1. zinc mercury selenide (Zn5Hg2Se7) (R3m, no. 160): HSE06 hybrid DFT atomic volume 24.8 Å³ per atom
2. In4AlP4Sb (Imm2, no. 44), +3% biaxial strain in (001), no Poisson relaxation: DFT (PBEsol) onset of the high-absorption region (α ≥ 10/μm) 1.674 eV, reflectivity at 589 nm 39.68 %, 589 nm refractive index 4.117, 193 nm refractive index 0.963, extinction coefficient κ (λ = 193 nm) 2.280
3. CaNb2O6 (calcium metaniobate) (P4/mmm, no. 123): HSE06 hybrid DFT formation energy per atom -2.97 eV/atom; vs experimental value: CaNb2O6 (Pbcn): formation enthalpy = -2675.2 kJ/mol (298 K)
4. IrC6N6H3 (P-31m): DFT (PBEsol) frequency of the lowest Γ-point optical mode (negative values denote imaginary frequencies) 100.9 cm^-1
5. intermetallic Fe2Rh5Pt (I4/mmm, no. 139), ε_biax = +1.5% in the (001) plane: DFT (PBEsol) net magnetization 0.95 μB/atom
6. lead mercury selenide (Pb3HgSe4) (P4/mmm, no. 123): vdW-DF3-opt2 DOS near EF (about ±0.2 eV) 0.161 states/eV per atom
7. intermetallic FeCoPtNi5 (Pmm2, no. 25): HSE06 hybrid DFT DOS near EF (about ±0.2 eV) 0.289 states/eV per atom, spin polarization ratio near the Fermi energy -45.49 %, highest spin magnetic moment among all atomic sites 3.360 μ_B
8. SrRuO3 (SRO) (Imma, no. 74): r2SCAN meta-GGA DOS near EF (about ±0.2 eV) 0.243 states/eV per atom, spin polarization ratio near the Fermi energy -98.47 %, highest spin magnetic moment among all atomic sites 1.427 μ_B; vs experimental value: SrRuO3 (perovskite, Pnma): ordered moment = 1.4 μB (for Ru, neutron diffraction)
9. C4F6 (R-3m), at 1.5 GPa: HSE06+D3 volumetric change -11.26 %
10. intermetallic TaHfW2 (Fm-3m, no. 225): vdW-DF2 (remark: without LO-TO splitting) ω_max(Γ) 161 cm^-1
11. Sn2S3Se (Cm, no. 8): rev-vdW-DF2 (remark: doubtful: it relaxed to a cell whose proportions differ from the given one's by over 8%) atomic volume 23.9 Å³ per atom
12. iron cobalt boride (FeCo2B) (Pnma, no. 62), ε_biax = +1% in the (100) plane: r2SCAN meta-GGA net magnetization 1.35 μB/atom
13. ScAgCu4 (F-43m): PET-OMat-S (machine-learned potential) formation energy per atom -0.20 eV/atom
14. Cd3Hg3Se5Te (C2/m, no. 12): r2SCAN meta-GGA theoretical band gap 0.00 eV
15. intermetallic LaPtAu2 (C2/c, no. 15): DFT (PBEsol) DOS near EF (about ±0.2 eV) 0.439 states/eV per atom
16. C20H17N3O3 (P1): HSE06+D3 (remark: doubtful) hole conductivity effective mass (directional harmonic mean) 7.764 m_0
17. MnCo3Fe2Ni2 (P-4m2): DFT-LDA (remark: not the ground state; doubtful) mL (most magnetic element) 0.054 μ_B, ν_VRH 0.262, longitudinal sound velocity vl (polycrystalline) 6.669 km/s, vt (polycrystal) 3.786 km/s, Debye temperature derived from elastic moduli 578.9 K
18. CaLaPt2Ni6B2 (P6/mmm, no. 191): PET-OMat-S (machine-learned potential) bulk modulus B0 149 GPa
19. indium gallium phosphide (In2Ga3P5) (Cm, no. 8): HSE06 hybrid DFT (remark: doubtful: the k-mesh, or the interpolation on it, may be too coarse) theoretical band gap 2.05 eV; vs experimental value: Ga0.6In0.4P (alloy, F-43m): band gap = 1.85 eV (approximate; 30-35 nm film made by In ion implantation of GaP(111) and annealing)
20. strontium rhodium nickel phosphide (Sr2Rh4NiP3) (P-4m2, no. 115), ε_biax = +1% in the (100) plane: DFT (PBEsol) DOS near EF (about ±0.2 eV) 0.748 states/eV per atom, spin polarization ratio near the Fermi energy -0.12 %, highest spin magnetic moment among all atomic sites 0.272 μ_B, energy relative to the unstrained structure 1.898 meV atom⁻¹, average of the two in-plane principal stresses (tension taken as positive) 1.850 GPa
21. 2H-tungsten diselenide (P63/mmc, no. 194), sheared by +1.12% between the [1-100] and [11-20] axes: HSE06 hybrid DFT theoretical band gap 1.49 eV; vs experimental value: unstrained WSe2 (P63/mmc): band gap = 1.2 eV (indirect)
22. InTaO4 (indium tantalate) (Cmcm, no. 63), ε_biax = -0.8% in the (001) plane: HSE06 hybrid DFT theoretical band gap 4.68 eV
23. low-temperature monoclinic barium bismuthate (P21/c, no. 14), ε_biax = +1% in the (001) plane: PET-OMAD-S (machine-learned potential) atomic volume 16.6 Å³ per atom; vs experimental value: unstrained BaBiO3 (P21/c): volume = 16.36 Å³/atom (diffraction)
24. intermetallic Nb2MoCu (P4/mmm, no. 123): r2SCAN meta-GGA Debye temperature derived from elastic moduli 360.4 K
25. C6H14N4O4Se2 (P-1, no. 2): PBEsol+D3(BJ) theoretical band gap 2.03 eV
26. Ru3CoAgAl4 (Fmm2), +1.2% biaxial strain in the (001) plane: r2SCAN meta-GGA spin polarization ratio near the Fermi energy -6.25 %, highest spin magnetic moment among all atomic sites 2.112 μ_B, energy relative to the unstrained structure 2.439 meV atom⁻¹, average of the two in-plane principal stresses (tension taken as positive) 2.384 GPa
27. CdMn2O4 (cadmium manganite) (Imma, no. 74): PET-OMat-S (machine-learned potential) bulk modulus B0 116 GPa
28. Mg2GaSbN4 (Pmc21, no. 26): DFT (PBEsol) (remark: doubtful) hole conductivity effective mass (directional harmonic mean) 1.454 m_0
29. intermetallic Au4Zn2Al (I4/mmm, no. 139): DFT (PBEsol) bulk modulus B0 129 GPa
30. bismuth yttrium indium oxide (Bi2YInO6) (Pc, no. 7): r2SCAN meta-GGA me* 1.25 m_0
31. intermetallic Ni2AuSn2 (P3m1, no. 156): DFT (PBEsol) atomic volume 16.7 Å³ per atom
32. intermetallic MnPt3Ni4 (P4/mmm, no. 123): DFT-LDA (remark: not the ground state; doubtful: the cell isn't fully relaxed) atomic volume 12.1 Å³ per atom